{"formula": "Ba₃MoOSe₄", "sg": "P4/mmm, tetragonal", "xc": "r²SCAN", "volume per atom [Å^3/atom]": 26}
{"formula": "Mn₄BiAs₂", "sg": "R3̄m, rhombohedral", "xc": "r²SCAN", "volume per atom [Å^3/atom]": 20}
{"formula": "NbFe2", "sg": "I4/mmm", "xc": "r2SCAN+rVV10", "volume per atom [Å^3/atom]": 14}
{"formula": "CsNa₃TiS₄", "sg": "P4̄3m, cubic", "xc": "HSEsol", "volume per atom [Å^3/atom]": 33}
{"formula": "Re₄MnSi₂", "sg": "C2/c, monoclinic", "case": "no spin", "xc": "r²SCAN", "volume per atom [Å^3/atom]": 13}
{"formula": "zinc-blende LiF", "sg": "F-43m", "xc": "r2SCAN+rVV10", "volume per atom [Å^3/atom]": 10, "experimental value": "LiF (Fm-3m): volume = 8.17 Å³/atom (diffraction)"}
{"formula": "Lu₂SnO₄", "sg": "Immm, orthorhombic", "xc": "r2SCAN+rVV10", "volume per atom [Å^3/atom]": 15}
{"formula": "CuSiO", "sg": "P222₁, orthorhombic", "xc": "r²SCAN", "volume per atom [Å^3/atom]": 13}
{"formula": "Mn₂FeGa₇N₁₀", "sg": "P4̄m2, tetragonal", "xc": "r²SCAN", "volume per atom [Å^3/atom]": 11}
{"formula": "YPd₃Bi₃", "sg": "Cmc2₁, orthorhombic", "xc": "r2SCAN+rVV10", "volume per atom [Å^3/atom]": 23}
{"formula": "ScAlP₂", "sg": "P3m1, trigonal", "xc": "r2SCAN+rVV10", "volume per atom [Å^3/atom]": 20}
{"formula": "Bi₂S₅", "sg": "P2₁, monoclinic", "xc": "r2SCAN+rVV10", "volume per atom [Å^3/atom]": 24}
{"formula": "RbAgCl3", "sg": "I4/mmm", "xc": "HSEsol", "volume per atom [Å^3/atom]": 26}
{"formula": "BaFeTe₃", "sg": "P1, triclinic", "xc": "r²SCAN", "volume per atom [Å^3/atom]": 36}
{"formula": "Ba2Co2O5", "sg": "Pnma", "xc": "r2SCAN+U", "volume per atom [Å^3/atom]": 15}
{"formula": "Th₂GaP", "sg": "Cmcm, orthorhombic", "xc": "r²SCAN", "volume per atom [Å^3/atom]": 26}